Computed values

MgAg₂ (Fd3̄m)
functional: PET-MAD-S 1.6 (machine-learned potential)
remark: without LO-TO splitting
top zone-centre optical mode: 252 cm^-1

MnGe (P213)
functional: GGA-PBEsol
crystal density: 8.250 g cm⁻³
average nearest-neighbor distance ⟨dNN⟩: 2.387 angstrom
lattice parameter a: 4.683 angstrom
average distance from the Mn site to its 13 nearest neighbors: 2.679 angstrom
expt.: a = 4.78 Å (cubic B20, 1.8 K, neutron powder diffraction)

Al₅PAs₄ (Cm)
functional: GFN1-xTB (tight binding)
B0: 68 GPa

TaNbN₂ (P6̄m2), uniaxially strained by +1.5% along [112̄0]
functional: GGA-PBE
volume: 11.0 Å³/atom

Sr₂TiSnO₆ (P4/mmm), P4/mmm-ordered, unlike-pair fraction 33%
functional: r2SCAN0
remark: doubtful: it includes the strain energy of another functional's geometry
relative energy E_rel (reference: Fm3̄m ordering): 10.22 meV atom⁻¹

TiYAl₂O₆ (P3̄m1)
functional: SevenNet-0 (machine-learned potential)
volume: 11.0 Å³/atom

Au₂AsCl (R3m)
functional: GGA-PBE
volume: 24.8 Å³/atom

SnGe₃Se₄ (Cm)
functional: SevenNet-l3i5 (machine-learned potential)
volume: 25.3 Å³/atom

Al₃P₂As (P3m1), at the lattice parameters of Ga₃P₂As
functional: MACE-MPA-0 (machine-learned potential)
B0: 88 GPa

ScBiSb₂Te₆, 2D slab
functional: r²SCAN
remark: doubtful
ionization potential: 5.63 eV

Fe₃TeO₆ (R3)
functional: GGA-PBEsol
magnetization M: 0.44 μB per atom

Mn₃Sn (P6₃/mmc), (0001) plane strained biaxially by +1%, remaining dimensions unchanged
functional: GGA-PBEsol
highest spin moment of any atom: 1.679 μB
E_strain: 2.958 meV atom⁻¹
mean biaxial stress (tension positive): 3.842 GPa
expt.: unstrained Mn3Sn (P63/mmc): ordered moment = 3 μB (for Mn, by neutron diffraction)

Co₂Pt₃PdNi₂ (Pmm2), (100) in-plane biaxial strain of -2%
functional: EAM (force field)
E_strain: 5.944 meV atom⁻¹
mean biaxial stress (tension positive): -3.881 GPa

SnSi₄C₅ (P3m1), uniaxially strained by -2% along [0001]
functional: HSE06@PBE
calculated direct band gap: 3.644 eV

6H-SiC
functional: r²SCAN
energy relative to the P3m1 phase: -0.09 meV atom⁻¹

VSn3S8, sheet, +3% biaxial strain in its plane
functional: GGA-PBEsol
remark: doubtful: the cells may be in different spin or electronic states, so their differences needn't come from the stated change
density of states within about 0.2 eV of the Fermi energy: 0.512 states/eV per atom
highest spin moment of any atom: 0.001 μB
E_strain: 16.99 meV atom⁻¹
spin polarization near EF: 91.34 %

Y4PS3 (Pm-3m)
functional: WC
density of states within about 0.2 eV of the Fermi energy: 0.366 states/eV per atom

BaCaF₄ (R3̄m), (112̄0) in-plane biaxial strain of +1.5%
functional: MACE-MPA-0 (machine-learned potential)
volume: 17.6 Å³/atom

TeP2 (P63/mmc)
functional: GGA-PBE
lowest optical-branch frequency at the BZ center (negative for an imaginary mode): -94.24 cm^-1

Mo₂SeTe₃ (Imm2), (010) in-plane biaxial strain of -1%
functional: DFT-LDA
volume: 23.0 Å³/atom

LiGaTe₂ (P4/mmm)
functional: GGA-PBEsol
crystal density: 5.794 g cm⁻³
average nearest-neighbor distance ⟨dNN⟩: 3.110 angstrom
lattice parameter a: 5.531 angstrom
c lattice constant: 3.110 angstrom
average distance from the Li site to its 6 nearest neighbors: 3.151 angstrom

Mg₂HfZrO₆ (Fm3̄m)
functional: SCAN
conduction-band effective mass: 0.29 m₀

Sn₃Ge₃N₈ (C2), uniaxially strained by -0.5% along [100]
functional: RPBE
conduction-band effective mass: 0.13 m₀

Cd₂SSe (P3m1), (101̄0) in-plane biaxial strain of +0.8%
functional: Stillinger-Weber (force field)
volume: 26.5 Å³/atom

Ge₂WO₅ (C2/m)
functional: GGA-PBEsol
mean radius of the first coordination shell around the germanium site: 2.178 angstrom

CsCl-type ThAs
functional: r²SCAN
volume: 24.3 Å³/atom
expt.: ThAs (Fm-3m): volume = 26.62 Å³/atom (diffraction)

SiGe (P6₃/mmc)
functional: r²SCAN
volume: 17.8 Å³/atom

Hf₃Zr₃Si₂O₁₆ (C2)
functional: GGA-PBE
mh* (harmonic average over directions): 2.333 m₀

InGaSe₂ (R3m)
functional: HSE06@PBE
calculated band gap Eg: 0.78 eV

Ba₂PbNb₃O₉ (P4/mmm), 5 GPa
functional: GGA-PBEsol
remark: doubtful
density of states within about 0.4 eV of the Fermi energy: 0.252 states/eV per atom

FePtNi (P3m1)
functional: GGA-PBEsol
density of states within about 0.2 eV of the Fermi energy: 0.844 states/eV per atom
average electron speed at the Fermi level: 4.140 10⁵ m/s
spin polarization near EF: -57.35 %
highest spin moment of any atom: 2.806 μB

Ba₂BiTaO₆ (I4/m), +2.4% strain along the [001] axis, no transverse cell relaxation
functional: r²SCAN
E_strain: 7.259 meV atom⁻¹
uniaxial stress (+ tensile, − compressive): 5.870 GPa